Measurements on AgCl (Fm-3m) find a smallest direct gap of 5.15 eV (single crystal, direct transition at zone centre). Within PBEsol, AgCl (silver(I) chloride) in P63mc is found to have a computed minimum direct band gap of 1.026 eV.
Within HSE06@PBE, SnSi3O8 in P3 (at 1.5 GPa) is found to have a computed minimum direct band gap of 5.486 eV.
Within HSE06, a 2D sheet of WSSe (biaxial in-plane strain ε = +1.5%) is found to have a computed minimum direct band gap of 2.116 eV.
PbSrTi2O6 in P4mm (+3% axial strain in the [110] direction) was studied in PBE, where its computed minimum direct band gap equals 2.300 eV.
In the lab, unstrained InPS4 (I-4) shows a band gap of 3.44 eV. InPS4 in I-4 (+1.5% (100) biaxial strain, out-of-plane dimension fixed) was studied in HSE06@PBE, where its computed minimum direct band gap equals 3.527 eV.
ZrPtS4 in P2/m (ε_biax = -3% in the (100) plane) was studied in HSE06@PBE, where its computed minimum direct band gap equals 1.463 eV.
Measurements on unstrained LiCl (Fm-3m) find a band gap of 9.4 eV. Within GW (G0W0@LDA), rock-salt lithium chloride in Fm-3m (+1% axial strain in the [111] direction) is found to have a computed minimum direct band gap of 8.922 eV.
Experiment gives unstrained LiBiO3 (Pccn) an optical gap of 1.7 eV (diffuse reflectance). LiBiO3 (lithium bismuthate) in R-3 (using the LiNbO3 cell parameters) was studied in HSE06@PBE, where its computed minimum direct band gap equals 3.017 eV.
Li2TaNbO6 in R-3 (ε_biax = -2.4% in the (0001) plane) was studied in PBEsol0, where its computed minimum direct band gap equals 5.233 eV.
Within HSE06@PBE, NaBiO2 in C2/c (+1.5% axial strain in the [001] direction) is found to have a computed minimum direct band gap of 1.905 eV.
TaO2H in P4/mmm (using the TaO2F cell parameters) was studied in SCAN, where its computed minimum direct band gap equals 2.055 eV.
Within PBE, a sheet of Hf2S3Se (+0.75% uniaxial strain in its plane, at right angles to a shortest lattice vector) is found to have a computed minimum direct band gap of 1.006 eV.
CaSrTi2O6 in Pmm2 (ε_biax = -1.5% in the (001) plane) was studied in PBEsol, where its computed minimum direct band gap equals 2.633 eV.
CdAs2 (cadmium diarsenide) in I4122 was studied in HSE06@PBE, where its computed minimum direct band gap equals 1.384 eV.
In the lab, AlN (F-43m) shows a smallest direct gap of 5.93 eV (film, spectroscopic ellipsometry). AlN in F-43m (+1.5% uniaxial strain along [111], other dimensions held) was studied in PBE+D4, where its computed minimum direct band gap equals 4.019 eV.
Ba2ZrTiO6 in P4/mmm (+2% [001] uniaxial strain, lateral dimensions fixed) was studied in r2SCAN, where its computed minimum direct band gap equals 2.686 eV.
CaHgC2O6 in R-3 was studied in r2SCAN, where its computed minimum direct band gap equals 3.331 eV.
Within HSE06@PBE, MgHgS2 in R3m (ε_biax = -1.2% in the (0001) plane) is found to have a computed minimum direct band gap of 1.746 eV.
Within revPBE+D3(BJ), Zn2GeSiN4 in Pc (ε_biax = +3% in the (010) plane) is found to have a computed minimum direct band gap of 2.450 eV.
Within HSE06@PBE, Sn2SiGeO8 in Pmmm is found to have a computed minimum direct band gap of 2.976 eV.
Within PBEsol, Mn2ZrGeO6 in R3 is found to have a computed minimum direct band gap of 1.479 eV.
Zr2HfTiO8 in P1 (ε_biax = -0.5% in the (100) plane) was studied in LDA, where its computed minimum direct band gap equals 2.901 eV.
Within rVV10, PbTiO3 in Pm-3m (at 5 GPa) is found to have a computed minimum direct band gap of 1.592 eV.
Ge4SSe3 in Pm (ε_biax = -1.6% in the (001) plane) was studied in HSE06@PBE, where its computed minimum direct band gap equals 1.311 eV.
Within HSE06@PBE, a 2D sheet of BiSbS3 (+1.5% in-plane uniaxial strain perpendicular to the shortest lattice vector, other dimensions fixed) is found to have a computed minimum direct band gap of 1.676 eV.
A 2D sheet of Bi3SbSe6 (uniaxial strain of +2% in the sheet plane, transverse to the shortest primitive vector) was studied in rSCAN, where its computed minimum direct band gap equals 1.237 eV.
As measured, Si3N4 (cubic spinel, Fd-3m) has a band gap of 4.8 eV (powder, soft X-ray absorption and emission spectroscopy). Within PBEsol, β-Si3N4 in P63/m is found to have a computed minimum direct band gap of 4.310 eV.
Within GW (G0W0@PBE), CsCl-type cesium fluoride in Pm-3m is found to have a computed minimum direct band gap of 9.006 eV.
Experimentally, BiTaO4 (P-1) has a band gap of 2.77 eV (powder, UV-visible diffuse reflectance). Within PBE+rVV10L, BiTaO4 in Cmmm is found to have a computed minimum direct band gap of 1.734 eV.
In experiments on SnO2 (Pbcn), the band gap is 3.74 eV (film, optical transmission). Within WC, alpha-PbO2-type SnO2 in Pbcn is found to have a computed minimum direct band gap of 0.904 eV.
B4N3As in P-6m2 was studied in rev-vdW-DF2, where its computed minimum direct band gap equals 0.315 eV.
Within PBE+D3(BJ), Ga4Se3S in P3m1 is found to have a computed minimum direct band gap of 0.902 eV.